Simulation summary

[PBEsol] beta-Sn3N4(0001) slab, film thickness 8.6 Å: ionization energy = 5.79 eV [lab value: Sn3N4 (Fd-3m): ionisation energy 5.9 eV (film)]